Simulation summary

A two-dimensional structure of Bi2PbTe4 was studied in PET-MAD-S 1.6 (machine-learned potential) (remark: without LO-TO splitting), where its highest phonon wavenumber at q = 0 (without LO–TO splitting) equals 140 cm⁻¹.

Within GFN1-xTB (tight binding), zinc-blende InAs (F-43m) (-1.6% biaxial strain in the (001) plane) is found to have a volume of 27.9 Å³/atom. As measured, unstrained InAs (F-43m) has a volume of 27.79 Å³/atom (diffraction).

ordered In0.75Ga0.25Sb (P3m1) was studied in RPBE+D3 (remark: doubtful), where its density of states N(E) averaged over approximately E_F ± 0.2 eV equals 0.025 states/eV per atom.

TaP (I41md) (+2.25% [100]/[001] shear strain) was studied in PET-OMAD-S (machine-learned potential), where its energy relative to the unstrained structure equals 2.544 meV/atom and its shear component of the stress tensor equals 2.365 GPa.

Within LDA, ReSnTe4 (P-6m2) is found to have a density of states N(E) averaged over approximately E_F ± 0.2 eV of 0.729 states/eV per atom.

Within PET-OMAD-S+D3(BJ) (machine-learned potential), Si2GeN4 (P21/m) is found to have a volume of 10.9 Å³/atom.

Zn2As2O7 (C2/m) (under biaxial strain of -2% in the (010) plane) was studied in r2SCAN, where its volume equals 11.8 Å³/atom. Experiment gives unstrained Zn2As2O7 (C2/c) a volume of 12.13 Å³/atom (240 K, diffraction).

Within PBE, NiAs-type MoN (P63/mmc) (+2% uniaxial strain along [1-100]) is found to have a theoretical band gap E_g of 0.00 eV. In the lab, unstrained MoN (P63mc) shows a band gap of 0 eV (a metal, no gap).